DFT results

Ta8Pt (space group I4/mmm), neutral Ta vacancy (14-fold site), 27-atom cell, Ta-rich
functional: DFT-PBEsol
defect formation enthalpy ΔH_f: 3.3 eV

BiLiCs2 (space group Cmcm), Bi-site Sn, site fraction 1/8
functional: hybrid DFT (HSE06)
energy of substitution: 1.6 eV

Sn5S6Se4 (space group C2/m), sheet, 2 layers
functional: r2SCAN+D3(BJ)
calculated lowest direct bandgap: 1.321 eV
expt.: bulk SnS1.2Se0.8 (alloy, P-3m1): band gap = 1.71 eV (300 K, piezoreflectance)

GaIn7P7As (space group Pm)
functional: DFT (r2SCAN)
unit-cell parameter a: 7.188 Å
b-axis lattice constant: 4.142 Å
cell length c: 13.63 Å

UI2O8 (space group P2_1/c), O-site P (site 2 of 4), site fraction 1/32
functional: SevenNet-l3i5+D3(BJ) (machine-learned potential)
energy of substitution: 4.9 eV

K3YCl6 (space group R-3), neutral Ne interstitial, 30-atom cell, from the pure elements
functional: hybrid DFT (HSE06)
remark: doubtful: it includes the strain energy of another functional's geometry
defect formation enthalpy ΔH_f: 0.2 eV

NiCr2B2 (space group Immm)
functional: hybrid DFT (HSE06)
density of states within about 0.2 eV of the Fermi energy: 0.311 states/eV per atom

Ni3Co3Fe(11-20) slab (space group R3m), 4.9 Å thick film
functional: DFT (r2SCAN)
specific surface energy: 2.4 J/m^2

TaBiCa2O6 (space group R-3), Bi-site Zr, site fraction 1/4
functional: AM05
remark: doubtful
total spin moment per cell: 0.183 Bohr magnetons
largest single-site spin moment (m_max): 0.026 Bohr magnetons

L12 Pt3Ag (space group Pm-3m), Si substituting for Ag, 1 in 8
functional: hybrid DFT (HSE06)
energy of substitution: -1.5 eV

Ta5Ti5Si6 (space group Amm2), neutral antisite Ti on the Ta sublattice (next to 5 Si, 4 Ta and 6 Ti), supercell size: 32 atoms, reference: pure elements
functional: DFT (r2SCAN)
defect formation enthalpy ΔH_f: -0.3 eV

PtAg3 (space group R-3m), (11-20) surface, 5.6 Å film
functional: EAM (force field)
specific surface energy: 1.4 J/m^2

Ga4Zn2Ag5(110) slab (space group C2/m), 9.0 Å thick film
functional: DFT (r2SCAN)
density of states within about 0.2 eV of the Fermi energy: 0.295 states/eV per atom

YNpSb2 (space group P4/mmm)
functional: DFT-PBEsol
density of states within about 0.2 eV of the Fermi energy: 2.304 states/eV per atom
average v_F: 0.867 10⁵ m/s
near-E_F spin polarization: 93.73 %
Hill shear modulus: 31.95 GPa
modulus of elasticity (Hill average): 82.63 GPa
elastic stiffness coefficient c11: 105.2 GPa

IrMgNa2O4 (space group P2/m), O-site Cl (6-fold site), site fraction 1/16
functional: DFT (r2SCAN)
unit-cell parameter a: 5.307 Å
b-axis lattice constant: 3.162 Å
cell length c: 5.626 Å
average bond length at the dopant site (6 nearest neighbors): 2.438 Å
lattice volume change on a per-atom basis: 3.869 %

InZnCo2Ir2Ti2 (space group P-4m2), In-site Sn, site fraction 1/4
functional: DFT-PBEsol
unit-cell parameter a: 4.269 Å
cell length c: 6.076 Å
average bond length at the dopant site (8 nearest neighbors): 2.649 Å
lattice volume change on a per-atom basis: 0.192 %

SnCa3(10-11) slab (space group P6_3/mmc), 8.2 Å thick film
functional: SOGGA
remark: doubtful: it includes the strain energy of another functional's geometry
specific surface energy: 0.9 J/m^2

Al5Se8, (001) film, about 10 Å thick
functional: DFT (LDA)
density of states within about 0.2 eV of the Fermi energy: 0.356 states/eV per atom

BiSb3Se6 (space group P2_1/m), Se-site Br (site 4 of 6), site fraction 1/24
functional: OFR2
remark: doubtful: it includes the strain energy of another functional's geometry
energy of substitution: 0.0 eV

Mg2SrO3 (space group Immm)
functional: DFT (r2SCAN)
V/N: 12 Å³ per atom

Sc4Te4Se (space group C2/m), Te-site Br (5-fold site), site fraction 1/12
functional: DFT (r2SCAN)
energy of substitution: 0.0 eV

ZnHgMg2Te4 (space group Pm), neutral vacant Te site (next to 1 Hg and 3 Mg), 32-atom host supercell
functional: SOGGA11-X
calculated widest gap in the density of states around E_F: 3.437 eV
calculated energy gap between occupied and unoccupied states: 3.437 eV

Y8Ge5S (space group I-4), neutral vacant Ge site (site 2 of 2), 28-atom host supercell
functional: hybrid DFT (HSE06)
density of states within about 0.4 eV of the Fermi energy: 0.654 states/eV per atom

AlTa4Ge (space group P4/mcc), Ta-site Nb, site fraction 1/16
functional: PET-MAD-S 1.6 (machine-learned potential)
energy of substitution: -0.1 eV